First-principles data

| crystal | space group | method | calculated band gap [eV] | observed |
|---|---|---|---|---|
| rhombohedral Rb3Co2H9 | R3m, rhombohedral | r2SCAN | 1.95 | - |
| lautite (CuAsS) | Pnma | HSE06 with spin-orbit coupling | 0.57 | - |
| Tl2BaMo2O8 | R-3m | HSE06 | 4.66 | - |
| AuSnSb | P63/mmc | r2SCAN | 0.00 | - |
| hexagonal beryllium polonide | P6_3mc, hexagonal | HSE06 | 2.40 | - |
| tetragonal CuGaCl4 | P-42c, tetragonal | HSE06 | 3.63 | - |
| orthorhombic Na2SrSnS4 | Fmm2, orthorhombic | r2SCAN+rVV10 | 2.68 | Na2SrSnS4 (R3c): optical gap = 3.12 eV (at an unstated temperature, from the absorption edge) |
| rhombohedral AgZn4Te4Br | R3m, rhombohedral | HSE06 | 1.94 | - |
| tetragonal BeCN2 | I-4m2, tetragonal | HSE06 | 5.07 | - |
| monoclinic Ga2IBr4Cl3 | P2, monoclinic | rev-vdW-DF2 | 1.80 | - |
| ZnGaBO4 | I-4 | an optimally tuned hybrid with spin-orbit coupling | 6.42 | - |
| monoclinic KBe2Br3Cl2 | C2, monoclinic | r2SCAN+rVV10 | 5.68 | - |
| cubic CoAlSi | F-43m, cubic | PBE | 0.00 | - |
| tetragonal Bi2TaO4(AsO4) | I-4, tetragonal | r2SCAN | 3.83 | - |
| ZrSnF6 | R-3 | HSE06 | 5.61 | - |
| cubic Fe3IrN | Pm-3m, cubic | PBE | 0.00 | - |